First-principles data

tetragonal molybdenum monoboride
functional: DFT-PBE
shear modulus μ: 203.3 GPa
modulus of elasticity in tension: 501 GPa
experiment: Young's modulus 345 GPa (α, 298 K)

Hf2MnIr (space group R-3m, #166)
functional: DFT-r2SCAN
max. atomic moment: 3.25 Bohr magnetons
magnetization: 0.46 T
spin polarization ratio at the Fermi energy (absolute value): 7 %
energy by which FM order is favored over the best competing order: 3 meV per magnetic atom

CoCu2 (space group P-3m1, #164)
functional: DFT-r2SCAN
density: 9.19 g/cm³
ΔE vs. competing phases: 48 meV/atom
crystal binding energy relative to isolated atoms: 4.12 eV/atom
D(E_F): 0.41 per eV per atom

RbKCoO3 (space group Cmcm)
functional: r²SCAN+U
atomic volume: 16.9 Å^3/atom

L12 YPd3 (space group Pm-3m, #221)
functional: DFT-r2SCAN
atomic volume: 17.2 Å^3/atom
experiment: volume 16.83 Å³/atom (diffraction)

Sr3V2P2O6 (space group C2/m, #12)
functional: r²SCAN+U
total magnetic moment per atom: 0.00 μ_B/atom

LiThFeH5 (space group Imm2, #44)
functional: DFT-r2SCAN
density: 6.41 g/cm³
ΔE vs. competing phases: 50 meV/atom
crystal binding energy relative to isolated atoms: 3.39 eV/atom

FeSi (space group Pm-3m)
functional: DFT-HSE06
calculated band gap: 0.00 eV
experiment: FeSi (phase not stated): band gap 0.05 eV (100 to 170 K, transport gap from intrinsic conductivity, intrinsic conductivity Arrhenius fit)